DFT results

At the HSE06 level, phosphorus substituting for germanium in orthorhombic SiGe [#58] (substituted fraction x = 1/16) shows a theoretical widest gap near the Fermi level of 1.058 eV and a theoretical gap between filled and empty levels of 0.000 eV. In experiments on Si0.5Ge0.5 (alloy, amorphous), the optical gap is 1.45 eV (film, hydrogenated a-Si,Ge:H, about 50 at.% Ge, glow discharge, Tauc plot).

According to MACE-MPA-0 (machine-learned potential), the (100) surface of SrMgAg5 [I-4m2] (7.2 Å film) has a surface energy of 0.72 J/m2.

According to HISS, tetragonal BaAg₆P₂ [#123] has a density of states within about 0.4 eV of the Fermi level of 0.166 states/eV per atom.

According to SCAN+rVV10, GaSb [Cmc21] has a theoretical band gap of 0.00 eV. Experimentally, GaSb (zinc blende, F-43m) has a band gap of 0.72 eV (300 K, optical absorption).

According to HSE06, the (100) surface of GeS2 [Fdd2] (11.9 Å film) (remark: doubtful: the cells may differ in a second way, such as a distortion that only some of them made, so their differences needn't come from the stated change) has an ionization energy of 6.88 eV.

According to r2SCAN+D3(BJ), triclinic In₇GeN₆As₂ [#1] (middle pair) (remark: doubtful) has a density of states within about 0.4 eV of the Fermi level of 0.137 states/eV per atom and an interaction energy of the pair (negative for attraction) of 0.117 eV.

At the HSE06 level, the (10-10) facet of hexagonal YScPt [#189] (12.2 Å slab) (remark: doubtful: it includes the strain energy of another functional's geometry) shows a surface energy of 1.30 J/m2.

According to PBEsol, the (1 1 0) facet of tetragonal LuPb₂ [#139] (10.9 Å slab) has a work function of 3.81 eV.

At the HSE06 level, a neutral selenium-on-lead antisite defect in a sheet of PbSnSe₂ (36 atoms/cell) (remark: doubtful) shows an electron affinity of 4.86 eV.

According to HISS, the (0 1 0) facet of orthorhombic Cu₂GeS₂Se [#44] (22.4 Å slab) (remark: doubtful: it includes the strain energy of another functional's geometry) has a surface energy of 0.34 J/m2.

At the BEEF-vdW level, the (10-10) facet of hexagonal Ti₅Co [#194] (4.7 Å slab) shows a work function of 3.93 eV.

According to HSE06, FrAg3S2 [P-3m1] has a formation energy of -0.52 eV/atom.

At the PBEsol level, a neutral copper-on-aluminum antisite defect in hexagonal Nb₂Cu₃Al [#194] (36 atoms per supercell, pure elements as reference) shows a formation energy of 1.17 eV.

According to r2SCAN, the neutral barium vacancy (12-fold site) in tetragonal Ba₃Sc₂O₇ [#139] (24 atoms/cell) has a mean outward shift of the defect site's first shell of neighbours of 0.072 Å and a largest shift of a host atom of 0.111 Å.

At the rev-vdW-DF2 level, indium substituting for germanium (next to 2 S and 4 Se) in a sheet of Sn₂Ge₂S₃Se₅ (substituted fraction x = 1/4) (remark: doubtful) shows a work function of 6.30 eV.

According to PBEsol, tetragonal Pt₂Ag₃ [#84] has a formation energy of 0.02 eV/atom.

At the LDA level, the (10-11) surface of Pt2CuIn4 [R-3m] (3.7 Å film) shows a theoretical band gap of 0.00 eV.

At the HSEsol level, the (0 1 0) facet of orthorhombic GeSiO₄ [#65] (9.2 Å slab) shows an ionization energy of 8.78 eV.

At the mBEEF level, tetragonal Co₃Ni₄ [#139] shows a density of states within about 0.4 eV of the Fermi level of 0.896 states/eV per atom, a spin polarisation near the Fermi level of -70.19 % and a largest spin moment on one atom of 1.940 μB.

According to PBEsol, the (1 1 0) facet of cubic BaCd [#221] (11.7 Å slab) has a surface energy of 0.49 J/m2.

At the r2SCAN level, the (1 0 0) facet of tetragonal BaZn₂InSn [#129] (9.3 Å slab) shows a theoretical band gap of 0.00 eV.

At the PBEsol+D3(BJ) level, the (1 0 0) facet of tetragonal MgZn₃O₄ [#139] (8.5 Å slab) shows an electron affinity of 3.40 eV.

According to r2SCAN, the (0 1 0) facet of orthorhombic HfZrVN₃ [#44] (4.4 Å slab) has a work function of 2.54 eV.

According to PBEsol, Ba2GaSe [Cmcm] has a density of states within about 0.2 eV of the Fermi level of 0.775 states/eV per atom.